Computed values

Q: What does DFT-r2SCAN give for monoclinic CuMnO2?
A: The largest local moment is 3.26 μ_B, the μ0M is 0.00 T and the energy of the lowest non-ferromagnetic order relative to the ferromagnetic state is -49.3 meV per magnetic atom.
As measured, it has an ordered moment of 3.03 μB (for Mn, roughly, at 4 K, by neutron diffraction, on a powder).

Q: What does DFT-r2SCAN give for KTl2ScF6 in R-3?
A: The total magnetic moment per atom is 0.00 μ_B/atom.

Task: estimate the r²SCAN+rVV10 result for GdSeI in Pmmn.
Answer: computed bandgap energy 2.44 eV

Q: What does r²SCAN+rVV10 give for BaCdSe2 in Pnma?
A: The atomic volume is 29.6 Å3/atom.